First-principles data

Within DFT-PBE, orthorhombic ordered Sr<sub>0.5</sub>Ca<sub>0.5</sub>CO<sub>3</sub> [Pmc2<sub>1</sub>, orthorhombic] is found to have a calculated minimum direct energy gap of 4.825 eV. Within DFT-HSE06, rutile TiO2 [P42/mnm] (-1.5% uniaxial strain along [001]) is found to have a calculated minimum direct energy gap of 3.425 eV. In the lab, unstrained TiO2 (rutile, P42/mnm) shows a smallest direct gap of 3.2 eV. rhombohedral MgAl<sub>2</sub>ZrO<sub>6</sub> [R32, rhombohedral] (at 4.5 GPa) was studied in HSE06@PBE, where its calculated minimum direct energy gap equals 5.672 eV. Within GW (G0W0 from PBE), tetragonal ordered Sr<sub>0.5</sub>Ba<sub>0.5</sub>F<sub>2</sub> [P4/mmm, tetragonal] is found to have a calculated minimum direct energy gap of 9.479 eV. rhombohedral ZnInPS [R3m, rhombohedral] was studied in HSE06@PBE, where its calculated minimum direct energy gap equals 1.554 eV. Within HSE06@PBE, tetragonal NaSnClBr<sub>2</sub> [P4/mmm, tetragonal] is found to have a calculated minimum direct energy gap of 0.925 eV. Within DFT (LDA), hexagonal MoSeTe [P-6m2, hexagonal] (-2.25% biaxial strain in the (0001) plane) is found to have a calculated minimum direct energy gap of 0.848 eV. Within B3LYP, YAl3N4 [Cm] (on the lattice of InAl3N4) is found to have a calculated minimum direct energy gap of 5.268 eV. Within DFT-PBE, LaScTa2Se8 [Cm] is found to have a calculated minimum direct energy gap of 0.665 eV. rhombohedral gallium monophosphide [R-3m, rhombohedral] was studied in DFT-PBEsol, where its calculated minimum direct energy gap equals 1.149 eV. Experimentally, GaP (zincblende, F-43m) has a smallest direct gap of 2.78 eV (300 K, at zone centre). Within TPSS, cubic barium zirconium oxide [Pm-3m, cubic] is found to have a calculated minimum direct energy gap of 3.613 eV. Experiment gives it a smallest direct gap of 4.89 eV (cubic perovskite, UV-visible transmittance). Within GW (G0W0 from PBE), trigonal ordered AlTe<sub>0.25</sub>Se<sub>0.5</sub>S<sub>0.25</sub> [P3m1, trigonal] (-1.5% biaxial strain in the (0001) plane) is found to have a calculated minimum direct energy gap of 2.336 eV. monoclinic Ge<sub>2</sub>Sb<sub>2</sub>Se<sub>2</sub>Te<sub>3</sub> [Cm, monoclinic] (+1.5% uniaxial strain along [100]) was studied in DFT-HSE06, where its calculated minimum direct energy gap equals 0.264 eV. Within HSE03, triclinic ZrNb<sub>2</sub>Si<sub>3</sub>O<sub>12</sub> [P1, triclinic] is found to have a calculated minimum direct energy gap of 1.742 eV. tetragonal ordered Cd<sub>0.5</sub>Zn<sub>0.5</sub>Te [P-4m2, tetragonal] (-2.4% biaxial strain in the (110) plane) was studied in DFT-PBEsol, where its calculated minimum direct energy gap equals 0.815 eV. 4H-carborundum (+2.4% uniaxial strain along [1-100]) was studied in DFT-HSE06, where its calculated minimum direct energy gap equals 4.304 eV. Experimentally, unstrained SiC (cubic, F-43m) has a smallest direct gap of 6.0 eV (300 K). sinoite (disilicon dinitride oxide) was studied in DFT-r2SCAN, where its calculated minimum direct energy gap equals 5.631 eV. tetragonal anhydrous magnesium chloride [P4<sub>2</sub>/mnm, tetragonal] (-1% biaxial strain in the (001) plane) was studied in HSE06@PBE, where its calculated minimum direct energy gap equals 5.987 eV. In the lab, unstrained MgCl2 (R-3m) shows a band gap of 7.5 eV (estimated from Cl K X-ray emission and absorption spectra). Within PBE0@PBE, Si3Ge3N8 [Pm] (-1.2% biaxial strain in the (001) plane) is found to have a calculated minimum direct energy gap of 5.484 eV. Within HSE06@PBE, monoclinic lutetium orthoniobate [P2/c, monoclinic] (-0.75% biaxial strain in the (001) plane) is found to have a calculated minimum direct energy gap of 5.683 eV. Within HSE06@PBE, InAlSb2 [R3m] is found to have a calculated minimum direct energy gap of 0.776 eV. C40 CrSi2 [P6222] was studied in GW (G0W0 from PBE), where its calculated minimum direct energy gap equals 0.646 eV. When it is measured, the smallest direct gap is 0.67 eV (optical absorption). rhombohedral ordered Cs<sub>0.5</sub>K<sub>0.5</sub>Cl [R-3m, rhombohedral] (+1% biaxial strain in the (0001) plane) was studied in DFT-PBEsol, where its calculated minimum direct energy gap equals 4.876 eV. orthorhombic ordered Mg<sub>0.5</sub>Zn<sub>0.5</sub>Sn<sub>2</sub>O<sub>5</sub> [Amm2, orthorhombic] (+2% biaxial strain in the (001) plane) was studied in HSE06@PBE, where its calculated minimum direct energy gap equals 3.205 eV.